DFT results

| crystal | space group | case | functional | calculated band gap [eV] | expt. |
|---|---|---|---|---|---|
| tetragonal InO | I4/mmm, #139 | under 2 GPa pressure | M06-HF | 7.94 | - |
| CdI2-type S2Si | - | - | HSE06+D3 | 2.27 | - |
| rhombohedral As3GaIn4P2 | R3m, #160 | under 1 GPa pressure | optB88-vdW | 0.00 | - |
| trigonal Ca2GeS3 | P-3m1, #164 | same cell size and shape as Ca2SnS3 | HSE06 hybrid DFT | 2.61 | - |
| CaMgZnWO6 | R3 | - | HSE06 hybrid DFT | 4.67 | - |
| tetragonal IrRhTi4 | P4/mmm, #123 | - | HISS | 0.00 | - |
| trigonal CdMg3Se8Zn4 | P3m1, #156 | - | HSE06 hybrid DFT | 2.13 | - |
| tetragonal Ti4Zn | I4/mmm, #139 | - | DFT (PBEsol) | 0.00 | - |
| tetragonal Ba2Ga | I4/mcm, #140 | - | r2SCAN meta-GGA | 0.00 | - |
| trigonal CuNiSb2 | P-3m1, #164 | - | MS2 | 0.00 | - |
| tetragonal BaN2Zr | P4/nmm, #129 | - | HSE06 hybrid DFT | 2.09 | band gap 1.97 eV (polycrystal, optical absorption edge) |
| monoclinic AlGa4InP4Sb2 | C2, #5 | - | DFT-LDA | 0.39 | - |
| tetragonal AlN2Sc | P4/mmm, #123 | - | WC | 0.62 | - |
| cubic K3PS4 | I-43m, #217 | - | r2SCAN meta-GGA | 3.07 | - |
| Rb3Bi3Te2SSe3 | Cm | on the lattice of K3Bi3Te2SSe3 | r2SCAN+rVV10 | 1.35 | - |
| trigonal Al2Au2BaMg | P-3m1, #164 | - | HSE06 hybrid DFT | 0.00 | - |
| orthorhombic N4Ti3Zr | Pmmm, #47 | - | DFT-LDA | 0.00 | - |
| monoclinic OS3Si2 | C2, #5 | - | AM05 | 3.34 | - |
| tetragonal AgMoRu2 | P4/mmm, #123 | - | HSE06 hybrid DFT | 0.00 | - |
| monoclinic AgGaIn2 | Cm, #8 | same cell size and shape as AgIn2Sn | optB88-vdW | 0.00 | - |
| hexagonal C2SnV4Zn | P-6m2, #187 | - | HSE06 hybrid DFT | 0.00 | - |
| monoclinic O8ScTa2Y | P2, #3 | - | DD-RSH-CAM+SOC | 7.22 | - |
| cubic H6PdRb2 | Fm-3m, #225 | - | PBEsol+DMFT | 3.40 | - |
| cubic AlBa2O6V | Fm-3m, #225 | - | DFT-LDA | 1.33 | - |
| cubic IrNbSi | F-43m, #216 | - | GW (G0W0 from HSE06) | 0.94 | - |
| Cs2SeI4 | I4/mmm | +1.5% biaxial strain in the (001) plane | DD-RSH-CAM | 3.66 | - |
| TiNb2Fe2Pd | I4mm | - | HSEsol | 0.00 | - |
| tetragonal BeMg3OP2 | P4/mmm, #123 | - | HSE06 hybrid DFT | 0.53 | - |
| Rb4NaH5 | R-3m | - | r2SCAN meta-GGA | 3.32 | - |
| Ca2AuN | R3m | - | evGW0@r2SCAN | 0.91 | - |
| orthorhombic AlGa2N4Y | Pmm2, #25 | same cell size and shape as ScGa2AlN4 | r2SCAN meta-GGA | 2.32 | - |
| cubic Cd2Ir | Fm-3m, #225 | - | HISS+SOC | 0.00 | - |